Simulation summary

| Compound | Space group | System | experiment | Functional | Remark | Result |
|---|---|---|---|---|---|---|
| Sn3GeSi2N8 | Imm2 | +2.25% shear strain between [001] and [010] | - | DFT (PBEsol) | - | average nearest-neighbour interatomic distance 1.948 Å; minimum distance from Sn to its nearest neighbors 2.015 Å; longest center-to-vertex distance in the Sn coordination polyhedron 2.162 Å |
| B3Pt4 | C2/c | - | - | DFT (PBEsol) | - | mean atomic volume 11.6 Å^3/atom |
| NiSi | Fm-3m | - | NiSi (Pnma): formation enthalpy = -89.6 kJ/mol (298 K) | LAK | doubtful: it includes the strain energy of another functional's geometry | ΔHf 0.28 eV atom⁻¹ |
| Cs4SnPb3Br12 | Im-3m | - | - | HSE06@PBE | - | calculated smallest direct gap 1.775 eV |
| RuV3O8 | Cmmm | -0.5% uniaxial strain along [001] | - | DFT (PBE) | doubtful | calculated electronic band gap 0.00 eV |
| Ba2F3N3Ti2 | Cm | - | - | DFT (LDA) | doubtful: it includes the strain energy of another functional's geometry | ΔHf -2.36 eV atom⁻¹ |
| zinc-blende InSb | F-43m | uniaxial [110] strain of +2% | unstrained InSb (F-43m): density = 5.775 g/cm³ (298 K) | DFT (PBE) | - | theoretical density 5.329 g/cm³; average nearest-neighbour interatomic distance 2.875 Å; minimum distance from Sb to its nearest neighbors 2.875 Å; longest center-to-vertex distance in the Sb coordination polyhedron 2.891 Å; average transverse strain -0.532 % |
| Al2CaO6Sn | R32 | pressurized to 15 GPa | - | DFT (r2SCAN) | - | cell parameter a 5.103 Å; cell parameter along the c axis 12.39 Å; theoretical density 5.504 g/cm³; average nearest-neighbour interatomic distance 1.896 Å; minimum distance from Ca to its nearest neighbors 2.192 Å; longest center-to-vertex distance in the Ca coordination polyhedron 2.192 Å |
| AlGaSb2 | P-4m2 | - | - | DFT (r2SCAN) | - | mean atomic volume 29.2 Å^3/atom |
| hcp Mg | P63/mmc | - | volume = 23.24 Å³/atom (diffraction) | DFT (PBE) | - | mean atomic volume 22.8 Å^3/atom |
| PdPt | R-3m | - | - | DFT (LDA) | - | mean atomic volume 14.4 Å^3/atom |
| MgCdW2O8 | P2 | - | - | TPSS | doubtful: it includes the strain energy of another functional's geometry | ΔHf -2.10 eV atom⁻¹ |
| rock-salt SbSc | - | - | - | DFT (PBEsol) | - | density of states N(E) averaged over approximately EF ± 0.2 eV 0.185 states/eV per atom; average band velocity magnitude at EF 6.575 10⁵ m/s |
| Fe | Fm-3m | - | - | DFT (PBEsol) | - | elastic modulus C12 235.0 GPa; elastic modulus C44 269.6 GPa |
| Al8CuMo2Ni | P4/mmm | (100) in-plane biaxial strain of -2.4% | - | DFT (r2SCAN) | - | mean atomic volume 16.9 Å^3/atom |
| δ-NTi | - | (001) in-plane biaxial strain of -3% | - | MEAM (force field) | - | ΔE vs. the undeformed cell 41.64 meV per atom; half-trace of the in-plane stress tensor (compression negative) -25.09 GPa |